DFT results

DFT (PBEsol) gives hexagonal germanium oxide an elastic constant C33 of 103.0 GPa, an elastic constant C44 of 31.00 GPa, a Poisson's ratio (Hill average) of 0.235, a longitudinal speed of sound in a polycrystal of 4.059 km/s, a transverse speed of sound in a polycrystal of 2.389 km/s and an elastic Debye temperature of 330.0 K. Experiment gives it a C33 of 118.8 GPa (single crystal, Brillouin scattering), a C44 of 37 GPa (single crystal, Brillouin scattering), a longitudinal speed of sound of 4.1 km/s (α-quartz, polycrystal) and a transverse speed of sound of 2.55 km/s (α-quartz, polycrystal). Experiment gives GeO2 (amorphous, vitreous) a Poisson's ratio of 0.19 (77 K). Experiment gives GeO2 (rutile, P42/mnm) a Debye temperature of 773.3 K (293 K, from elastic constants, Hill average of single-crystal elastic constants, ultrasonic pulse).
hybrid DFT (HSE06) gives LaRhSiP (P4/nmm) an elastic constant C33 of 175.5 GPa, an elastic constant C44 of 43.67 GPa, a Poisson's ratio (Hill average) of 0.259, a longitudinal speed of sound in a polycrystal of 5.505 km/s, a transverse speed of sound in a polycrystal of 3.139 km/s and an elastic Debye temperature of 384.4 K.
rev-vdW-DF2 gives Ca2PbBr6 (P-31m) an elastic constant C33 of 17.88 GPa, an elastic constant C44 of 5.74 GPa and a Poisson's ratio (Hill average) of 0.277.
DFT (PBEsol) gives lithium orthothiostannate (I-42m) an elastic constant C33 of 18.43 GPa, an elastic constant C44 of 10.70 GPa, a Poisson's ratio (Hill average) of 0.285, a longitudinal speed of sound in a polycrystal of 3.904 km/s, a transverse speed of sound in a polycrystal of 2.141 km/s and an elastic Debye temperature of 257.6 K.